Computed values

| compound | space group | case | functional | remark | result | experimental value |
|---|---|---|---|---|---|---|
| bcc Li | - | at 3 GPa | MEAM (force field) | - | atomic volume 17.9 Å³ per atom | Li (Im-3m) at ambient pressure: volume = 21.63 Å³/atom (293 K, diffraction) |
| AlB2-type TiB2 | P6/mmm | - | PBEsol | doubtful | basal-plane ρe-ph at 300 K 5.997 micro-ohm cm; phonon-limited resistivity along the c axis at 300 K 7.565 micro-ohm cm | resistivity = 6.4 μΩ cm (single crystal, 298 K), resistivity = 6.5 μΩ cm (single crystal, along c, 293 K) |
| zinc blende SiGe | - | at 0.5 GPa | GFN1-xTB (tight binding) | - | me* 0.30 m_0 | - |
| rock salt SrS | #225 | - | PET-OMAD-S (machine-learned potential) | - | atomic volume 26.6 Å³ per atom | volume = 27.14 Å³/atom (diffraction) |
| IrO2 | #136 | +1.6% biaxial strain in the (001) plane | SevenNet-l3i5 (machine-learned potential) | - | atomic volume 11.2 Å³ per atom | unstrained IrO2 (P42/mnm): volume = 10.68 Å³/atom (diffraction) |
| rock salt RbBr | - | at 1.5 GPa | PBEsol | without LO-TO splitting | highest Γ-point phonon frequency 105 cm-1 | RbBr (Fm-3m): highest zone-centre phonon = 88 cm⁻¹ (film, far-infrared transmission) |
| TiAl | #141 | - | PBEsol | - | DOS near EF (about ±0.2 eV) 0.557 states/eV per atom; average Fermi velocity 3.081 10⁵ m/s; Drude ħω_p (rms average over x, y and z) 2.788 eV; in-plane Drude plasma frequency 2.634 eV; unscreened plasma frequency along c 3.072 eV; ρ × λ (directional average) 22.51 10⁻¹⁶ Ω m² | - |
| tetragonal TiH2 | - | +2.25% shear strain between [001] and [110] | r2SCAN | without LO-TO splitting | highest Γ-point phonon frequency 1411 cm-1 | - |
| hexagonal Li3P | - | - | PBEsol | - | theoretical energy gap 0.60 eV | - |
| CdCl2 | #166 | - | r2SCAN+rVV10 | - | theoretical minimum direct band gap 4.237 eV | band gap = 6.4 eV (single crystal, near-normal-incidence reflectance) |
| GaN | - | - | PBEsol | - | elastic stiffness constant C33 383.9 GPa; elastic stiffness constant C44 91.11 GPa; Voigt-Reuss-Hill Poisson ratio ν_VRH 0.263; calculated Vickers hardness (empirical relation) 16.14 GPa; longitudinal wave speed cL in a polycrystal 7.376 km/s; vt (polycrystal) 4.182 km/s | C33 = 398 GPa (wurtzite), C44 = 105 GPa (298 K), Poisson's ratio = 0.255 (isotropic average of measured elastic constants), Knoop hardness = 10.8 GPa (wurtzite, 300 K), longitudinal speed of sound = 8 km/s (wurtzite), transverse speed of sound = 4.44 km/s (from the single-crystal elastic constants) |
| AlBN2 | #115 | -2% biaxial strain in the (110) plane | HSE06@PBE | - | theoretical minimum direct band gap 4.273 eV | - |
| LaTe | Fm-3m | on the lattice of InTe | r2SCAN | - | electrical resistivity at 300 K 18.8 micro-ohm cm | unstrained LaTe (NaCl type, Fm-3m): resistivity = 50 μΩ cm |
| InAlP2 | #156 | - | PBEsol | - | vt (polycrystal) 3.159 km/s; Debye temperature from elastic wave velocities 370.2 K | - |
| NbWAlC | #186 | - | r2SCAN | - | DOS near EF (about ±0.2 eV) 0.380 states/eV per atom | - |
| cubic BP | - | -0.5% uniaxial strain along [110] | PBEsol | - | strain energy 0.369 meV per atom; uniaxial tensile stress (negative in compression) -1.939 GPa | - |